First-principles data

Task: estimate the HSE12s result for manganese telluride (I4̄m2).
Answer: largest on-site spin moment 4.553 μB
When MnTe (P63/mmc) is measured, the ordered moment is 4.35 μB (single crystal, for Mn, single-crystal neutron diffraction at 90 K).

Task: estimate the HSE06 hybrid DFT result for vanadium dioxide(R) (uniaxially strained by -1.2% along [110]).
Answer: largest on-site spin moment 1.024 μB